Relaxed structures from a DFT study of I on Sb's site in InSb (F-43m)

They can include metastable forms and reference structures, such as a clean host or a free molecule. Learned potentials proposed many of the starting structures, and made any amorphous part.

A periodic cell (IIn27Sb26, charge +1, atomic moments summing to 0.5 μB), relaxed in HSE06:
54
Lattice="9.7811 0 -9.7811 0 9.7811 -9.7811 9.7811 9.7811 0" pbc="T T T"
I 11.397 11.354 -17.945
Sb 14.699 14.7 -17.894
Sb 17.909 17.905 -17.89
Sb 11.45 14.7 -14.651
Sb 17.938 14.685 -14.66
Sb 14.686 17.948 -14.661
Sb 11.385 8.138 -14.643
Sb 8.145 11.404 -14.647
Sb 14.697 11.456 -14.646
In 6.534 6.541 -13.033
In 9.793 9.807 -13.017
In 13.041 13.051 -13.005
Sb 11.394 4.927 -11.427
Sb 14.673 8.149 -11.407
Sb 8.161 8.172 -11.412
Sb 4.923 11.402 -11.423
Sb 11.422 11.419 -11.392
Sb 17.91 11.453 -11.438
Sb 8.154 14.669 -11.413
Sb 14.685 14.688 -11.41
Sb 11.452 17.907 -11.437
In 6.504 3.269 -9.765
In 9.794 6.565 -9.782
In 6.553 9.804 -9.777
In 13.055 9.784 -9.777
In 9.783 13.05 -9.779
In 13.042 16.282 -9.765
Sb 8.142 4.93 -8.183
Sb 4.925 8.138 -8.186
Sb 11.424 8.166 -8.146
Sb 8.172 11.417 -8.142
Sb 14.674 11.415 -8.146
Sb 11.421 14.659 -8.145
In 6.515 0.022 -6.511
In 3.276 3.263 -6.509
In 0.021 6.499 -6.521
In 6.52 6.521 -6.515
In 13.054 6.56 -6.513
In 9.791 9.781 -6.513
In 6.558 13.047 -6.521
In 9.631 3.418 -6.374
In 3.424 9.617 -6.364
Sb 4.901 4.893 -4.888
Sb 8.159 8.148 -4.895
Sb 11.42 11.414 -4.893
In 3.273 0.022 -3.269
In 0.023 3.268 -3.278
In 6.524 3.264 -3.262
In 3.277 6.521 -3.269
In 9.775 6.516 -3.26
In 6.523 9.76 -3.264
In 9.605 9.596 -0.177
In 3.417 3.413 -0.149
In 6.527 6.516 -0.009

A periodic cell (IIn27Sb26), relaxed in HSE06:
54
Lattice="9.7811 0 -9.7811 0 9.7811 -9.7811 9.7811 9.7811 0" pbc="T T T"
In 10.233 10.097 -19.125
Sb 17.969 18.035 -18.032
Sb 14.746 14.716 -17.909
I 12.16 12.186 -17.194
In 19.442 16.302 -16.398
Sb 11.326 8.109 -14.719
Sb 8.067 11.34 -14.705
Sb 17.927 14.648 -14.685
Sb 14.643 17.893 -14.702
Sb 11.428 14.709 -14.599
Sb 14.796 11.368 -14.546
In 13.02 6.537 -13.076
In 9.76 9.781 -13.056
In 16.271 16.26 -13.073
In 13.042 12.989 -13.038
In 9.799 16.323 -12.974
Sb 11.332 4.888 -11.496
Sb 8.112 8.136 -11.452
Sb 4.861 11.341 -11.495
Sb 14.673 8.108 -11.413
Sb 11.39 11.38 -11.418
Sb 14.659 14.642 -11.422
Sb 8.124 14.65 -11.434
Sb 11.32 18.02 -11.378
Sb 18.061 11.289 -11.279
In 16.29 12.936 -9.869
In 12.953 16.295 -9.901
In 9.755 6.526 -9.807
In 13.04 9.749 -9.8
In 6.511 9.785 -9.801
In 9.76 13.029 -9.802
In 6.588 16.33 -9.759
Sb 8.068 4.886 -8.233
Sb 4.849 8.107 -8.239
Sb 11.383 8.135 -8.176
Sb 8.145 11.382 -8.167
Sb 14.632 11.406 -8.171
Sb 11.371 14.686 -8.191
In 13.004 6.503 -6.552
In 16.244 9.696 -6.605
In 12.997 13.056 -6.561
In 6.489 6.536 -6.543
In 9.76 9.749 -6.516
In 6.525 12.992 -6.515
In 9.534 3.505 -6.294
In 3.483 9.601 -6.303
Sb 4.86 4.886 -4.923
Sb 8.148 8.107 -4.885
Sb 11.39 11.406 -4.924
In 6.493 3.251 -3.291
In 12.961 9.695 -3.316
In 9.691 12.938 -3.269
In 6.634 9.742 -3.144
In 3.498 3.516 -0.252

A periodic cell (IIn27Sb26, charge -2), relaxed in HSE06:
54
Lattice="9.7811 0 -9.7811 0 9.7811 -9.7811 9.7811 9.7811 0" pbc="T T T"
In 10.365 10.171 -18.997
Sb 14.872 14.799 -17.956
Sb 18.097 18.039 -17.927
I 11.709 13.119 -17.64
In 12.46 9.916 -16.871
In 13.017 16.216 -16.321
In 16.289 19.457 -16.335
In 19.477 16.236 -16.237
Sb 14.379 11.149 -14.959
Sb 11.408 8.146 -14.748
Sb 17.889 14.478 -14.679
Sb 14.685 17.828 -14.668
Sb 8.106 11.281 -14.597
Sb 11.38 14.793 -14.473
In 13.029 12.881 -13.165
In 16.229 10.002 -13.11
In 13.024 19.456 -13.059
In 9.807 9.629 -13
In 6.539 13.028 -13.034
In 16.296 16.142 -13.047
Sb 11.394 4.858 -11.569
Sb 14.705 8.155 -11.484
Sb 4.977 11.283 -11.46
Sb 14.66 14.479 -11.457
Sb 8.16 7.986 -11.4
Sb 11.387 11.351 -11.412
Sb 8.162 14.688 -11.399
Sb 11.432 18.031 -11.256
Sb 18.109 11.091 -11.237
In 16.362 12.836 -9.869
In 13.115 16.239 -9.857
In 9.822 6.355 -9.751
In 16.459 6.703 -9.782
In 13.044 9.695 -9.813
In 9.789 13.027 -9.771
In 6.565 9.632 -9.749
Sb 7.998 4.865 -8.181
Sb 11.393 8.075 -8.166
Sb 14.652 11.34 -8.157
Sb 8.15 11.355 -8.168
Sb 11.407 14.684 -8.156
Sb 4.814 8.158 -8.145
In 6.45 6.569 -6.541
In 9.751 9.697 -6.514
In 6.393 12.88 -6.526
In 13.019 13.01 -6.547
In 9.402 3.599 -6.124
Sb 4.887 4.854 -4.904
Sb 8.08 8.159 -4.851
Sb 11.415 11.339 -4.91
In 3.244 6.563 -3.342
In 9.701 12.834 -3.202
In 9.782 6.7 -3.102
In 3.671 3.601 -0.379

A periodic cell (IIn27Sb26, charge -1, atomic moments summing to 0.6 μB), relaxed in HSE06:
54
Lattice="9.7811 0 -9.7811 0 9.7811 -9.7811 9.7811 9.7811 0" pbc="T T T"
In 10.37 9.86 -18.984
Sb 14.843 14.783 -17.922
Sb 18.026 17.973 -17.891
I 11.788 12.814 -17.562
In 13.023 16.257 -16.319
In 16.273 19.494 -16.326
In 19.454 16.187 -16.239
Sb 14.428 11.125 -14.916
Sb 11.332 8.124 -14.729
Sb 17.875 14.47 -14.655
Sb 14.685 17.856 -14.667
Sb 8.107 11.35 -14.647
Sb 11.421 14.777 -14.501
In 13.055 12.868 -13.163
In 13.039 6.601 -13.122
In 16.289 9.938 -13.056
In 16.294 16.166 -13.052
In 13.027 19.488 -13.072
In 9.774 9.71 -13.021
In 9.778 16.421 -12.915
Sb 11.369 4.937 -11.554
Sb 14.706 8.163 -11.451
Sb 4.923 11.349 -11.459
Sb 14.689 14.472 -11.469
Sb 8.127 8.061 -11.434
Sb 11.393 11.368 -11.418
Sb 8.152 14.67 -11.41
Sb 11.462 17.964 -11.321
Sb 18.155 11.139 -11.189
In 13.114 16.189 -9.88
In 9.793 6.473 -9.775
In 6.546 9.714 -9.784
In 13.045 9.73 -9.803
In 16.382 12.869 -9.838
In 9.787 13.028 -9.778
Sb 8.011 4.941 -8.199
Sb 4.835 8.134 -8.222
Sb 11.403 8.114 -8.159
Sb 8.149 11.371 -8.166
Sb 14.656 11.373 -8.157
Sb 11.401 14.681 -8.161
In 2.693 9.706 -7.081
In 6.444 6.601 -6.523
In 9.762 9.73 -6.514
In 6.397 12.868 -6.509
In 13.017 13.028 -6.545
In 9.429 3.664 -6.174
Sb 4.871 4.887 -4.912
Sb 8.114 8.162 -4.854
Sb 11.412 11.369 -4.903
In 6.512 3.261 -3.275
In 9.728 12.868 -3.182
In 3.617 3.665 -0.356
In 6.647 6.645 -0.006

A periodic cell (IIn27Sb26, charge +2), relaxed in DD-RSH-CAM:
54
Lattice="9.7811 0 -9.7811 0 9.7811 -9.7811 9.7811 9.7811 0" pbc="T T T"
I 11.416 11.359 -17.93
Sb 14.715 14.704 -17.868
Sb 17.921 17.911 -17.888
Sb 17.939 14.698 -14.662
Sb 14.684 17.959 -14.659
Sb 11.387 8.127 -14.642
Sb 8.137 11.39 -14.643
Sb 14.711 11.454 -14.629
Sb 11.472 14.703 -14.628
In 6.524 6.543 -13.041
In 9.799 9.798 -13.009
In 13.051 13.038 -12.984
Sb 11.369 4.927 -11.437
Sb 8.147 8.169 -11.415
Sb 14.676 8.15 -11.396
Sb 4.919 11.392 -11.427
Sb 11.42 11.412 -11.39
Sb 17.912 11.463 -11.435
Sb 8.164 14.672 -11.4
Sb 14.682 14.697 -11.405
Sb 11.454 17.915 -11.423
In 9.786 6.575 -9.777
In 6.552 9.801 -9.763
In 13.05 9.778 -9.773
In 9.781 13.04 -9.776
In 16.267 13.043 -9.771
In 6.533 16.306 -9.787
In 13.034 16.277 -9.756
Sb 8.128 4.924 -8.195
Sb 4.921 8.128 -8.176
Sb 14.667 11.412 -8.151
Sb 11.421 8.159 -8.144
Sb 8.168 11.413 -8.138
Sb 11.418 14.651 -8.147
In 6.505 0.022 -6.525
In 3.27 3.256 -6.515
In 6.53 6.524 -6.489
In 13.053 6.572 -6.507
In 9.793 9.781 -6.516
In 6.574 13.039 -6.506
In 9.809 16.274 -6.528
In 9.576 3.504 -6.298
In 3.47 9.592 -6.311
Sb 4.892 4.884 -4.892
Sb 8.168 8.153 -4.889
Sb 11.413 11.415 -4.897
In 3.255 0.025 -3.277
In 6.53 3.292 -3.251
In 3.295 6.523 -3.254
In 9.794 13.046 -3.295
In 9.775 6.528 -3.248
In 6.535 9.751 -3.248
In 3.488 3.511 -0.211
In 9.58 9.59 -0.201

A periodic cell (IIn27Sb26, charge +1, atomic moments summing to 0.6 μB), relaxed in DD-RSH-CAM:
54
Lattice="9.7811 0 -9.7811 0 9.7811 -9.7811 9.7811 9.7811 0" pbc="T T T"
I 11.396 11.354 -17.944
Sb 14.7 14.701 -17.899
Sb 17.91 17.904 -17.898
Sb 17.94 14.683 -14.66
Sb 14.684 17.95 -14.662
Sb 11.39 8.136 -14.642
Sb 8.14 11.405 -14.647
Sb 14.698 11.45 -14.645
Sb 11.446 14.703 -14.65
In 6.532 6.541 -13.037
In 9.793 9.808 -13.02
In 13.043 13.054 -13.008
Sb 11.397 4.927 -11.429
Sb 14.674 8.148 -11.409
Sb 8.16 8.171 -11.412
Sb 4.923 11.403 -11.428
Sb 11.424 11.42 -11.394
Sb 17.91 11.445 -11.437
Sb 8.152 14.669 -11.413
Sb 14.686 14.687 -11.408
Sb 11.447 17.905 -11.437
In 6.509 3.27 -9.767
In 3.261 6.504 -9.766
In 9.794 6.564 -9.783
In 6.551 9.805 -9.777
In 13.059 9.784 -9.776
In 9.783 13.054 -9.777
Sb 8.14 4.931 -8.179
Sb 4.925 8.136 -8.181
Sb 11.425 8.165 -8.145
Sb 8.169 11.418 -8.14
Sb 14.679 11.416 -8.147
Sb 11.421 14.664 -8.142
In 6.517 0.018 -6.514
In 3.274 3.26 -6.511
In 0.017 6.504 -6.519
In 6.52 6.52 -6.512
In 13.057 6.558 -6.512
In 9.793 9.784 -6.511
In 6.555 13.051 -6.518
In 9.619 3.429 -6.362
In 3.436 9.606 -6.353
Sb 4.899 4.89 -4.891
Sb 8.158 8.148 -4.895
Sb 11.419 11.415 -4.888
In 3.271 0.019 -3.268
In 0.02 3.269 -3.273
In 6.523 3.266 -3.263
In 3.279 6.519 -3.268
In 9.772 6.518 -3.259
In 6.524 9.759 -3.262
In 3.427 3.422 -0.16
In 9.596 9.585 -0.188
In 6.526 6.517 -0.01

A periodic cell (IIn27Sb26), relaxed in DD-RSH-CAM with forces of up to 0.13 eV/Å left:
54
Lattice="9.7811 0 -9.7811 0 9.7811 -9.7811 9.7811 9.7811 0" pbc="T T T"
In 10.188 10.06 -19.17
Sb 17.953 18.007 -18.003
Sb 14.747 14.714 -17.914
I 12.142 12.166 -17.211
In 19.455 16.294 -16.387
Sb 11.337 8.115 -14.715
Sb 8.071 11.352 -14.703
Sb 17.926 14.648 -14.681
Sb 14.643 17.892 -14.703
Sb 11.425 14.71 -14.596
Sb 14.794 11.37 -14.55
In 9.757 9.78 -13.06
In 16.272 16.265 -13.074
In 13.045 12.992 -13.036
In 9.793 16.326 -12.978
Sb 11.344 4.894 -11.489
Sb 8.113 8.137 -11.45
Sb 4.863 11.352 -11.493
Sb 14.668 8.111 -11.416
Sb 11.389 11.377 -11.421
Sb 14.664 14.642 -11.425
Sb 8.125 14.652 -11.432
Sb 11.349 17.993 -11.395
Sb 18.033 11.322 -11.304
In 16.286 12.948 -9.854
In 12.965 16.288 -9.89
In 9.755 6.527 -9.809
In 13.039 9.748 -9.797
In 6.507 9.786 -9.804
In 9.757 13.027 -9.803
In 6.583 16.333 -9.764
Sb 8.074 4.894 -8.222
Sb 4.854 8.113 -8.23
Sb 11.384 8.128 -8.173
Sb 8.14 11.38 -8.166
Sb 14.629 11.404 -8.167
Sb 11.371 14.678 -8.193
In 16.245 9.703 -6.596
In 12.997 13.059 -6.558
In 6.486 6.536 -6.539
In 13.01 6.498 -6.55
In 9.763 9.75 -6.517
In 6.527 12.998 -6.513
In 9.53 3.515 -6.286
In 3.492 9.595 -6.295
Sb 4.862 4.885 -4.921
Sb 8.145 8.111 -4.889
Sb 11.393 11.403 -4.924
In 6.495 3.254 -3.288
In 3.241 6.536 -3.298
In 12.97 9.7 -3.316
In 9.704 12.948 -3.271
In 6.629 9.743 -3.147
In 3.504 3.521 -0.256

A periodic cell (IIn27Sb26, charge -2), relaxed in DD-RSH-CAM:
54
Lattice="9.7811 0 -9.7811 0 9.7811 -9.7811 9.7811 9.7811 0" pbc="T T T"
In 10.334 10.104 -19.026
Sb 14.858 14.776 -17.968
Sb 18.07 18.008 -17.916
I 11.697 13.057 -17.652
In 12.496 9.883 -16.839
In 13.02 16.207 -16.322
In 16.292 19.46 -16.333
In 19.495 16.238 -16.246
Sb 14.412 11.181 -14.926
Sb 11.395 8.135 -14.73
Sb 17.898 14.502 -14.681
Sb 14.68 17.834 -14.674
Sb 8.099 11.301 -14.599
Sb 11.372 14.775 -14.486
In 16.238 9.991 -13.098
In 13.041 12.899 -13.15
In 13.025 19.458 -13.057
In 9.803 9.643 -13.011
In 6.536 13.042 -13.033
In 16.295 16.153 -13.048
Sb 11.397 4.868 -11.556
Sb 14.707 8.154 -11.478
Sb 4.973 11.301 -11.466
Sb 8.152 8.008 -11.41
Sb 11.393 11.351 -11.416
Sb 14.663 14.5 -11.448
Sb 8.165 14.693 -11.398
Sb 18.09 11.139 -11.258
Sb 11.442 18.003 -11.282
In 16.358 12.856 -9.87
In 9.807 6.378 -9.759
In 16.446 6.687 -9.776
In 6.555 9.644 -9.757
In 13.046 9.696 -9.811
In 9.786 13.022 -9.772
In 13.107 16.241 -9.845
Sb 8.008 4.87 -8.173
Sb 4.833 8.143 -8.161
Sb 11.399 8.072 -8.162
Sb 14.66 11.339 -8.161
Sb 8.145 11.353 -8.162
Sb 11.414 14.665 -8.151
In 6.452 6.574 -6.545
In 9.753 9.697 -6.512
In 6.409 12.898 -6.513
In 13.03 13.001 -6.535
In 9.41 3.587 -6.141
Sb 4.885 4.869 -4.902
Sb 8.084 8.158 -4.852
Sb 11.41 11.339 -4.902
In 3.238 6.571 -3.335
In 9.7 12.859 -3.208
In 9.787 6.688 -3.116
In 3.649 3.587 -0.373

A periodic cell (IIn27Sb26, charge -1, atomic moments summing to 0.6 μB), relaxed in DD-RSH-CAM:
54
Lattice="9.7811 0 -9.7811 0 9.7811 -9.7811 9.7811 9.7811 0" pbc="T T T"
In 10.341 9.812 -19.015
Sb 14.837 14.772 -17.93
Sb 18.008 17.95 -17.887
I 11.748 12.769 -17.599
In 19.471 16.191 -16.25
In 13.03 16.256 -16.314
In 16.286 19.498 -16.325
Sb 14.452 11.157 -14.891
Sb 11.331 8.112 -14.719
Sb 17.885 14.496 -14.658
Sb 14.685 17.87 -14.667
Sb 8.105 11.362 -14.641
Sb 11.414 14.769 -14.507
In 13.033 6.598 -13.117
In 16.288 9.928 -13.058
In 13.065 12.886 -13.148
In 16.292 16.178 -13.051
In 13.028 19.495 -13.064
In 9.777 9.709 -13.029
Sb 11.376 4.932 -11.542
Sb 14.704 8.165 -11.455
Sb 4.925 11.36 -11.458
Sb 14.685 14.496 -11.457
Sb 8.13 8.067 -11.434
Sb 11.397 11.367 -11.424
Sb 8.154 14.682 -11.409
Sb 11.469 17.944 -11.341
Sb 18.13 11.171 -11.215
In 13.102 16.196 -9.864
In 9.793 6.476 -9.776
In 16.413 6.641 -9.785
In 6.539 9.711 -9.787
In 13.049 9.734 -9.802
In 16.375 12.883 -9.842
In 9.777 13.022 -9.784
Sb 8.025 4.932 -8.193
Sb 4.847 8.122 -8.225
Sb 11.407 8.115 -8.155
Sb 8.14 11.369 -8.162
Sb 14.665 11.372 -8.156
Sb 11.402 14.658 -8.162
In 2.721 9.682 -7.053
In 6.452 6.597 -6.533
In 9.762 9.736 -6.511
In 6.412 12.887 -6.496
In 13.025 13.022 -6.535
In 9.436 3.655 -6.177
Sb 4.875 4.894 -4.911
Sb 8.112 8.163 -4.859
Sb 11.408 11.371 -4.895
In 6.513 3.272 -3.269
In 9.722 12.887 -3.188
In 9.78 6.638 -3.149
In 3.608 3.653 -0.346
